Calculated properties

[PET-OMAD-S (machine-learned potential)] K2TaSBr5 (I4mm) (remark: without LO-TO splitting): highest Γ-point phonon frequency = 462 1/cm
[PBEsol+DMFT] KRuF2Cl2 (#123): maximum PM-phase persistent d-shell moment = 0.993 Bohr magnetons, maximum equal-time d-shell moment = 1.341 Bohr magnetons
[DFT (LDA)] VW4S6Se4 (#156): N(E) within ~0.4 eV of E_F = 0.507 states/eV per atom, spin polarization near the Fermi level = 0.75 %, largest single-site spin moment (m_max) = 0.400 Bohr magnetons
[GLLB-SC] ilmenite-type calcium tin oxide, +2.25% shear strain between [0001] and [1-100] (remark: doubtful): direction-averaged hole mass m_h (harmonic mean) = 2.623 m0
[DFT (LDA)] C6H4F8N2O6 (#2), at 2 GPa (remark: doubtful): direction-averaged hole mass m_h (harmonic mean) = 5.981 m0
[PET-OMat-S (machine-learned potential)] Ba3Ga2Ge2 (Immm): average volume per atom = 32.0 Å3/atom
[PBEsol+D3(BJ)] tin carbide (SnC) (#156) (remark: doubtful: it includes the strain energy of another functional's geometry): formation energy from the elements = 0.69 eV per atom
[DFT (LDA)] AgZn5 (Cmmm): N(E) within ~0.2 eV of E_F = 0.298 states/eV per atom
[vdW-DF2] SrZnO2 (R-3m): bulk modulus K = 63 GPa
[B1WC] HgMn2Zn2STe4 (#1): calculated energy band gap = 1.28 eV
[DFT-HSE06] lead zirconium oxide (PbZrO3) (#148) (remark: doubtful: it relaxed to a cell whose proportions differ from the given one's by over 8%): average volume per atom = 19.0 Å3/atom [experiment: PbZrO3 (Pbam): volume 14.25 Å³/atom (300 K, diffraction)]
[HSE06@PBE] Zn3SSeTe (#44), -3% uniaxial strain along [010]: calculated direct band gap = 1.794 eV
[r2SCAN+SOC] PdNiSn2 (#11), at 6 GPa: calculated energy band gap = 0.00 eV
[r2SCAN+D3(BJ)] HfSn4S4Se6 (P3m1): formation energy from the elements = -0.73 eV per atom
[PBEsol+D3(BJ)] InB3AsSb3 (#38) (remark: doubtful: it includes the strain energy of another functional's geometry): formation energy from the elements = 0.39 eV per atom
[SevenNet-0 (machine-learned potential)] Au2NiSn (#160): elastic modulus C11 = 119.1 GPa, elastic modulus C12 = 105.7 GPa, elastic modulus C13 = 80.41 GPa, elastic modulus C33 = 84.63 GPa, elastic modulus C44 = 3.60 GPa
[rMS-RPBEl] Ti6NiS2 (#189) (remark: doubtful: it includes the strain energy of another functional's geometry): formation energy from the elements = -0.77 eV per atom
[DFT-r2SCAN] HfSn3S8 (#156) (remark: doubtful: it includes the strain energy of another functional's geometry): formation energy from the elements = -0.85 eV per atom
[DFT-r2SCAN] Ti10FeCo (#139): average volume per atom = 15.8 Å3/atom
[PET-OMAD-S (machine-learned potential)] Rb2ZnS2 (#72): G_VRH = 11.04 GPa, isotropic Young's modulus in the Voigt–Reuss–Hill (VRH) scheme = 28.83 GPa, Voigt-Reuss-Hill Poisson ratio ν_VRH = 0.305, polycrystalline longitudinal sound velocity = 3.329 km s⁻¹, S-wave velocity of the polycrystalline material = 1.762 km s⁻¹, Debye temperature from elastic constants = 193.0 K
[r2SCAN+D4] C4H4N8 (#14): conduction-band effective mass = 1.66 m0
[DFT-PBEsol] AlGaNb2O8 (#8), -0.5% uniaxial strain along [001] (remark: doubtful): direction-averaged hole mass m_h (harmonic mean) = 2.709 m0
[SCAN] Al5PSb4 (I-4), at 3 GPa: average volume per atom = 26.1 Å3/atom
[DFT-HSE06] LuNi2Ge2 (#139): calculated energy band gap = 0.00 eV